First-principles data

Calculations on AgZnGaS3 in Cm, No. 8 with r2SCANh yield a theoretical smallest direct gap of 1.912 eV.
In the lab, V2O5 (Pmmn) shows a smallest direct gap of 2.3 eV (powder, diffuse reflectance). Calculations on vanadium pentoxide (V2O5) in P-1, No. 2 with M06 yield a theoretical smallest direct gap of 4.470 eV.
Calculations on Hf3TiO8 in Cmmm, No. 65 with DD-r2SCANH yield a theoretical smallest direct gap of 3.613 eV.
Calculations on Mg2GaAl3O8 in R3m, No. 160 (+1.2% biaxial strain parallel to (10-10)) with GW (G0W0@r2SCAN) yield a theoretical smallest direct gap of 6.335 eV.